Calculated properties

MACE-MPA-0 (machine-learned potential) run on Ge1 Hf1 N4 Si1 in No. 6 finished: volume per atom = 13.3 A^3/atom
PBE run on ScTaO2 in Pnnm finished: density of electronic states g(E) within roughly 0.2 eV on either side of the Fermi level = 0.302 states/eV per atom
PBE0 run on wurtzite SiGe in P63mc, -2.4% biaxial strain in the (11-20) plane (remark: doubtful: the step to a band edge, which was taken from another method's bands, may not hold here) finished: computed band-gap energy = 1.06 eV [measured: Si0.5Ge0.5 (alloy, amorphous): optical gap 1.43 eV (film, hydrogenated a-Si,Ge:H, about 50 at.% Ge, magnetron sputtered, Tauc plot)]
PBEsol run on Na2MgZnAs2 in P-4m2, -1% biaxial strain in the (001) plane finished: (001) out-of-plane strain = 0.580 %
MACE-MPA-0 (machine-learned potential) run on Li2 Nb1 O6 P1 in No. 146 finished: K_0 = 85 GPa
rev-vdW-DF2 run on GeF2 in P212121, -1% biaxial strain in the (100) plane finished: hole conductivity effective mass (directional harmonic mean) = 2.362 m0, strain energy = 0.392 meV/atom, average in-plane stress (tensile positive) = -0.264 GPa
PBE+D3(BJ) run on tetragonal BiOCl in No. 129 finished: wavenumber of the lowest-lying optical phonon at the Brillouin zone centre (negative if imaginary) = 69.65 cm⁻¹, mean clamped-ion dielectric constant = 6.154, polarization-averaged long-wavelength refractive index = 2.481, double refraction (n_e − n_o) = -0.276 [measured: refractive index 2.15 (tetragonal, E0_1 type, at 589 nm), size of the birefringence 0.03 (bismoclite, at 589 nm)]
rev-vdW-DF2 run on TaMoS4 in P-6m2, at 0.5 GPa finished: volume per atom = 18.4 A^3/atom
PET-OMat-S (machine-learned potential) run on Be4 Cd1 Se5 in No. 119 finished: G_VRH = 38.79 GPa, aggregate Young's modulus Y (VRH) = 97.19 GPa, elastic stiffness coefficient c11 = 123.8 GPa, elastic stiffness coefficient c12 = 22.35 GPa, elastic stiffness coefficient c13 = 46.49 GPa, elastic stiffness coefficient c33 = 112.3 GPa
HSE06@PBE run on ordered Ge1.5Si1.5N4 in No. 174, -1% uniaxial strain along [0001] finished: computed band-gap energy = 4.39 eV
PBEsol run on Rh1 Ru2 in No. 15 finished: computed band-gap energy = 0.00 eV
GW (G₀W₀@PBEsol) run on Cd1 Mg1 O4 Zn2 in No. 156, +2.25% uniaxial strain along [11-20] finished: computed band-gap energy = 1.25 eV
PBEsol run on WMoSi4 in P2, -3% biaxial strain in the (001) plane finished: a-axis lattice constant = 4.435 Å, lattice constant b = 7.685 Å, c lattice constant = 6.716 Å, D_calc = 8.535 g cm⁻³, avg. NN distance r_NN = 2.533 Å, minimum distance from Si to its nearest neighbors = 2.516 Å
r2SCAN run on Al1 In2 N4 Sc1 in No. 8, +2% uniaxial strain along [100] finished: strain energy = 2.926 meV/atom, uniaxial stress (+ tensile, − compressive) = 3.493 GPa
r2SCAN run on ordered TiGe0.25Si1.75 in No. 5, +1% uniaxial strain along [001] finished: strain energy = 1.064 meV/atom, uniaxial stress (+ tensile, − compressive) = 2.701 GPa
PBE run on Cd3 Pb3 Se2 Te4 in No. 156 finished: D_calc = 5.697 g cm⁻³, avg. NN distance r_NN = 2.877 Å, a-axis lattice constant = 4.628 Å, c lattice constant = 25.57 Å, Pb-site bond length averaged over the 4 nearest neighbours = 3.113 Å
PBE run on cubic BAs finished: volume per atom = 14.0 A^3/atom [measured: volume 13.63 Å³/atom (diffraction)]
PBE run on Ag1 Ce1 Cu1 Ge2 in No. 119, +1% biaxial strain in the (001) plane, other dimensions held finished: magnetization M = 0.15 Bohr magnetons per atom
TPSS run on Bi1 Fe2 La1 O6 in No. 146 finished: average electron effective mass = 2.07 m0
r2SCAN+rVV10 run on Ga1 Ge2 Sb1 Te5 in No. 156, +1.5% biaxial strain in the (0001) plane (remark: doubtful) finished: density of electronic states g(E) within roughly 0.2 eV on either side of the Fermi level = 0.195 states/eV per atom
PBE run on TaVSe5 in Pm finished: computed band-gap energy = 0.16 eV
MACE-MPA-0 (machine-learned potential) run on YSc5N6 in Pmmm, -2% biaxial strain in the (001) plane finished: strain energy = 13.45 meV/atom, average in-plane stress (tensile positive) = -9.221 GPa
r2SCAN run on Al1 N1 in No. 194, started as NiAs type finished: G_VRH = 194.5 GPa, aggregate Young's modulus Y (VRH) = 467.7 GPa, total energy per atom referenced to the zinc-blende (B3) structure = 330.9 meV/atom, Poisson's ratio (Voigt–Reuss–Hill average) = 0.202, isotropic aggregate V_P = 11.38 km/s [measured: Al1 N1 (P63mc): shear modulus 127 GPa (ceramic, hot pressed, 1% porosity), Young's modulus 320 GPa (ceramic, 170 W/m/K grade substrate), Poisson's ratio 0.238 (ceramic, hot pressed, 1% porosity), longitudinal speed of sound 10.4 km/s]
LDA run on Cu1 Ti1 in No. 187, -2.4% biaxial strain in the (0001) plane finished: density of electronic states g(E) within roughly 0.2 eV on either side of the Fermi level = 0.847 states/eV per atom, Fermi velocity averaged over the Fermi surface = 3.514 10⁵ m/s
PBE run on antifluorite Li2Se in Fm-3m finished: average electron effective mass = 0.38 m0
PBE run on Ti4ZnSnN2 in P-6m2 finished: density of electronic states g(E) within roughly 0.2 eV on either side of the Fermi level = 0.551 states/eV per atom
PBEsol run on PdFe in Pm-3m (remark: not the ground state) finished: enthalpy of formation = 0.11 eV atom⁻¹
MACE-MPA-0 (machine-learned potential) run on CrVO3 in R32, -1% biaxial strain in the (0001) plane finished: volume per atom = 10.4 A^3/atom
MACE-MPA-0 (machine-learned potential) run on Ag2 Na1 in No. 227 finished: K_0 = 40 GPa
PBE run on Lu1 Na1 O2 in No. 141, +2.25% biaxial strain in the (001) plane (remark: doubtful) finished: ε(0) = 29.5
SevenNet-0 (machine-learned potential) run on Hf2 La1 Na1 O6 in No. 44 finished: volume per atom = 13.5 A^3/atom
r2SCAN run on As1 H8 Na2 O10 P1 in No. 6 finished: a-axis lattice constant = 5.374 Å, lattice constant b = 6.986 Å, c lattice constant = 5.750 Å, D_calc = 2.463 g cm⁻³, avg. NN distance r_NN = 1.276 Å, ∠(a, c) of the conventional cell = 92.82 deg